First-principles data

## Zr2Ag [I4/mmm]
vdW-DF2 results
D(E) averaged from about 0.2 eV below to about 0.2 eV above EF: 0.805 states/eV per atom
Fermi-surface average of vF: 3.573 10⁵ m/s

## CaIrIn [Pnma]
PBEsol results
compression modulus: 91 GPa

## Cd6HgS3Te4 [R3m]
r2SCAN results
volume per atom: 31 Å^3/atom

## La3Y2LuO9 [P3m1], under biaxial strain of -0.75% in the (10-10) plane
r2SCAN results
energy relative to the unstrained structure: 0.527 meV per atom
mean in-plane stress σ∥ (positive = tensile): -0.719 GPa

## LaAlP2O6 [R-3m]
HSE06 results
average electron effective mass: 0.60 m0

## Ca2Ni4AgSb3 [P-4m2], keeping the Ca2Pd4AgSb3 lattice
r2SCAN results
average nearest-neighbour interatomic distance: 2.790 Å
average distance from the Ni site to its first coordination shell: 2.643 Å

## WCu3 [Immm]
r2SCAN results
D(E) averaged from about 0.4 eV below to about 0.4 eV above EF: 0.564 states/eV per atom
Voigt–Reuss–Hill shear modulus: 45.40 GPa
Hill Young's modulus EH: 127.2 GPa
Poisson's ratio (Hill): 0.401
vL (polycrystal): 4.707 km s⁻¹
transverse elastic wave velocity in the polycrystal: 1.915 km s⁻¹

## TiNiSi4 [F222]
MACE-MPA-0 (machine-learned potential) results
heat of formation: -0.3 eV atom⁻¹

## V2MoGe2 [P4/mbm], +2% biaxial strain in the (110) plane
rVV10 results
D(E) averaged from about 0.2 eV below to about 0.2 eV above EF: 0.933 states/eV per atom

## ordered Mg0.25Zn0.75Ni [P4/mmm]
r²SCAN+rVV10 results
remark: doubtful: it includes the strain energy of another functional's geometry
heat of formation: -0.2 eV atom⁻¹

## Ba2Pt4GeSb3 [P-4m2], under biaxial strain of +1.6% in the (110) plane
OFR2 results
remark: doubtful
D(E) averaged from about 0.2 eV below to about 0.2 eV above EF: 0.580 states/eV per atom

## KCuH3 [I4/mmm]
SCAN results
remark: doubtful: it includes the strain energy of another functional's geometry
heat of formation: -0.1 eV atom⁻¹

## PtAgCuAl [Pmmm]
PBEsol results
transverse elastic wave velocity in the polycrystal: 2.094 km s⁻¹
θD from the mean sound velocity: 290.1 K

## Hf5Sb4 [I4/m], on the lattice of Hf5Bi4
r2SCAN results
D(E) averaged from about 0.2 eV below to about 0.2 eV above EF: 0.859 states/eV per atom

## C7H16F3NO3S [P-1], at 2 GPa
HSE06+D3 results
maximum distance from S to its first-shell neighbors: 1.437 Å
(V − V0)/V0: -11.66 %

## C3H5N9 [P-1], under biaxial strain of -1.5% in the (001) plane
rVV10 results
energy relative to the unstrained structure: 0.771 meV per atom
mean in-plane stress σ∥ (positive = tensile): -0.793 GPa

## BaHOBr [P6_3mc], keeping the SrHOBr lattice
HSE12 results
calculated minimum direct band gap: 6.730 eV

## tantalum diselenide [P4_2/mnm]
HSE06 results
volume per atom: 23 Å^3/atom
experiment: TaSe2 (P63/mmc): volume 21.58 Å³/atom (diffraction)

## TaNi2Pd [Pmmn]
PBEsol results
D(E) averaged from about 0.2 eV below to about 0.2 eV above EF: 0.603 states/eV per atom

## V5Se2 [I4/mmm]
HSE06+D3(BJ) results
calculated energy band gap: 0.0 eV

## Cs4Ca2Cl4IBr3 [Amm2]
r2SCAN results
volume per atom: 39 Å^3/atom

## B20 PtAl [P213], -2.4% uniaxial strain along [001]
sX-LDA results
D(E) averaged from about 0.2 eV below to about 0.2 eV above EF: 0.187 states/eV per atom

## K5AgO2Se [P4/mmm], under uniaxial strain of -2% in the [001] direction
HISS results
calculated minimum direct band gap: 3.428 eV
hole effective mass (harmonic mean over directions): 1.569 m0

## ordered Ba0.2Sr0.8O [C2/m]
PBEsol+D3 results
remark: doubtful
average electron effective mass: 0.50 m0

## W3Se4Te2 [Cm], P = 4.5 GPa
HSE06 results
calculated energy band gap: 0.0 eV

## Cr2NiAu [P4/mmm], +2.4% uniaxial strain along [110]
HSE06 results
magnetization M: 0.2 μ_B/atom

## diphosphorus trisulfide [P2_1/c], keeping the As2S3 lattice
r2SCAN results
calculated minimum direct band gap: 2.403 eV

## CoAu5 [Cmmm]
PET-OMat-S (machine-learned potential) results
remark: not the ground state
Voigt–Reuss–Hill shear modulus: 18.52 GPa
Hill Young's modulus EH: 53.09 GPa
Poisson's ratio (Hill): 0.433
vL (polycrystal): 3.049 km s⁻¹
transverse elastic wave velocity in the polycrystal: 1.044 km s⁻¹
θD from the mean sound velocity: 137.5 K

## C10H24N2NiO6 [C2], P = 4 GPa
SCAN results
highest spin moment of any atom: 1.670 Bohr magnetons

## Mg2SnSi2O8 [C2/m]
HSE06 results
crystallographic density Dx: 4.455 g cm⁻³
average nearest-neighbour interatomic distance: 1.852 Å
unit cell dimension a: 10.24 Å
b-axis length: 5.504 Å
unit cell dimension c: 4.984 Å
∠(a, c) of the conventional cell: 111.2 °

## LiIrGe2O6 [R3]
MACE-MPA-0 (machine-learned potential) results
elastic stiffness constant C44: 44.87 GPa
Poisson's ratio (Hill): 0.323
vL (polycrystal): 5.324 km s⁻¹
transverse elastic wave velocity in the polycrystal: 2.723 km s⁻¹
θD from the mean sound velocity: 420.9 K

## ordered HgSi0.25Ge0.75 [Pmm2]
vdW-DF-cx results
remark: doubtful: it includes the strain energy of another functional's geometry
heat of formation: 0.3 eV atom⁻¹